Sc3TlN (Pm-3m) was studied in DFT (PBE), where its compression modulus equals 105 GPa. Within DFT (PBEsol), L10 TiGa (P4/mmm) (-1.2% uniaxial strain along [001]) is found to have a mean atomic volume of 15 Å3/atom. Within optB88-vdW, PtSSe (P3m1) ([1-100] axis strained uniaxially by -1%) is found to have a calculated electronic band gap of 0.0 eV. Within WC, Pb2HfTiO6 (P4/mmm) is found to have a calculated electronic band gap of 1.6 eV. MgAg2 (Immm) was studied in DFT (r2SCAN) (remark: doubtful: it includes the strain energy of another functional's geometry), where its total energy with respect to the Fd-3m structure equals -96.37 meV per atom. ZrCl4 (P2/c) ([100] axis strained uniaxially by -2.4%) was studied in PBE+D3(BJ), where its a equals 6.173 Å, its lattice parameter b equals 7.474 Å, its lattice parameter c equals 6.185 Å, its volumetric mass density equals 2.830 g/cm3, its avg. NN distance r_NN equals 2.393 Å and its shortest center-to-vertex distance in the Zr coordination polyhedron equals 2.325 Å. In experiments on ZrCl4 (P2/c), a = 6.361, b = 7.407, c = 6.256 Å (X-ray diffraction, on the paper's own axes). In experiments on unstrained ZrCl4 (P2/c), the density is 2.8 g/cm³ (specific gravity). NaBiSSe (I41md) (-1% biaxial strain in the (110) plane) was studied in DFT (PBEsol) (remark: doubtful: the k-points may have missed a band edge, or a crossing of bands), where its m_e* equals 0.13 m_e. SnGePb14 (P-4m2) was studied in TPSS (remark: doubtful: it includes the strain energy of another functional's geometry), where its formation energy equals 0.4 eV per atom. Co3Ni3Sn4S4 (Cm) ((001) in-plane biaxial strain of -0.8%) was studied in DFT (PBEsol), where its a equals 9.142 Å, its lattice parameter b equals 5.281 Å, its lattice parameter c equals 9.331 Å, its volumetric mass density equals 7.468 g/cm3, its avg. NN distance r_NN equals 2.285 Å and its shortest center-to-vertex distance in the Ni coordination polyhedron equals 2.139 Å. PtPdAu2 (P2/m) was studied in DFT (PBEsol), where its mean atomic volume equals 16 Å3/atom. Li9P2N (R-3m) ((10-10) in-plane biaxial strain of -3%) was studied in optB86b-vdW, where its calculated electronic band gap equals 0.9 eV. Hf2ZrTiO8 (Cmm2) (-2% uniaxial strain along [100]) was studied in DFT (PBE), where its mean atomic volume equals 12 Å3/atom. Within r²SCAN+rVV10, WMo3SeTe7 (P3m1) ((0001) in-plane biaxial strain of +0.75%) is found to have a mean atomic volume of 25 Å3/atom. Within DFT (PBE), CdZn5S3Se3 (P3m1) ([1-100], [11-20] shear strain component = +1.5%) is found to have a hole conductivity effective mass (directional harmonic mean) of 0.337 m_e, a strain-induced change in total energy of 0.477 meV per atom and a τ of 0.450 GPa. KBiHf2O6 (Amm2) was studied in DFT (PBEsol), where its mean atomic volume equals 14 Å3/atom. Within PET-OMAD-S (machine-learned potential), SnGe3 (P-4m2) ((100) in-plane biaxial strain of -1%) is found to have a strain-induced change in total energy of 1.813 meV per atom and a direction-averaged in-plane stress σ_ip (positive for tension) of -1.119 GPa. Within DFT (PBE), MnAs2O6 (P-31m) is found to have a Hill-averaged shear modulus G_H of 62.90 GPa, a Hill Young's modulus E_H of 163.4 GPa, a single-crystal elastic constant C11 of 314.2 GPa, a single-crystal elastic constant C12 of 134.4 GPa, a single-crystal elastic constant C13 of 62.19 GPa and a single-crystal elastic constant C33 of 164.0 GPa. Ba2Mn3As2O2 (I-4m2) ([110] axis strained uniaxially by -1%) was studied in DFT (PBE) (remark: doubtful), where its spin polarization P close to the Fermi level equals -44.77 %. Within DFT (PBEsol), MnCoNi6 (P4/mmm) is found to have a formation energy of 0.0 eV per atom. Within DFT (r2SCAN), WTaIrPt (Pmm2) (at 4 GPa) is found to have a density of states N(E) averaged over approximately E_F ± 0.2 eV of 0.631 states/eV per atom and an average v_F of 4.395 10⁵ m/s. Within DFT (PBEsol), CSi7 (P3m1) (at 1.5 GPa) is found to have a relative volume change of -1.468 %. Within PBEsol+D3, cubic perovskite CsGeBr3 is found to have a Poisson's ratio (Voigt–Reuss–Hill average) of 0.260, a longitudinal wave velocity of the polycrystalline aggregate of 3.424 km/s, a polycrystalline transverse sound velocity of 1.949 km/s and a θ_D from elastic constants of 202.7 K. Within DFT (PBEsol), SnSi6Ge7 (R3m) ([0001] axis strained uniaxially by +1%) is found to have a mean atomic volume of 22 Å3/atom. Within PBE0@PBE, WMo3S5Se3 (Pm) ([010], [001] shear strain component = +6.75%) is found to have a calculated electronic band gap of 1.9 eV. Within PET-MAD-S 1.6 (machine-learned potential), marcasite FeS2 ((001) in-plane biaxial strain of -1%) is found to have a strain-induced change in total energy of 3.126 meV per atom and a direction-averaged in-plane stress σ_ip (positive for tension) of -3.761 GPa. Within PBE+D3(BJ), SnPtS4 (P3m1) is found to have a formation energy of -0.5 eV per atom. Cd2Zn2S3Se (P3m1) (+1.5% uniaxial strain along [0001]) was studied in DFT (PBEsol), where its mean atomic volume equals 23 Å3/atom. TaTiWC3 (Imm2) was studied in DFT (PBE), where its formation energy equals -0.5 eV per atom. Within DFT (PBE), K2Ca2AsBi (P4mm) (lattice parameters set to K2Ca2AsSb values) is found to have a compression modulus of 21 GPa. Si5Ge3 (P-43m) (at 1 GPa) was studied in PET-MAD-S 1.6 (machine-learned potential), where its lowest q = 0 optical phonon frequency ν_opt (minus sign if imaginary) equals 110.0 cm^-1. Ge7Si5 (Cm) was studied in optB88-vdW, where its calculated electronic band gap equals 0.2 eV. Within PET-MAD-S 1.6+D3(BJ) (machine-learned potential), vacancy-ordered double perovskite Cs2TeCl6 (Fm-3m) ((001) in-plane biaxial strain of +2%) is found to have a strain-induced change in total energy of 1.229 meV per atom and a direction-averaged in-plane stress σ_ip (positive for tension) of 0.326 GPa.